Calculated properties

formula & symmetry & system & functional & remark & result & expt. \\
\hline
NaCrSi$_{2}$O$_{6}$ pyroxene & - & - & r²SCAN+D4 & - & spin moment per Cr atom 2.40 Bohr magnetons & ordered moment = 2.3 μB (for Cr) \\
CaC2-type LuC$_{2}$ & - & on the r2SCAN structure & RPA & - & E$_{coh}$ 6.31 eV per atom & - \\
D024 ZrPd3 & P63/mmc & - & optB88-vdW & - & length of lattice vector a 5.678 angstrom; unit-cell edge length c 9.332 angstrom & a = 5.612, c = 9.235 Å \\
cubic GeTe & - & - & revPBE & of the electrons alone, at long wavelengths & index of refraction 8.43; linear birefringence 0.000 & GeTe (distorted rock-salt, R3m): refractive index = 6 (electronic part, low-frequency (long-wavelength) limit) \\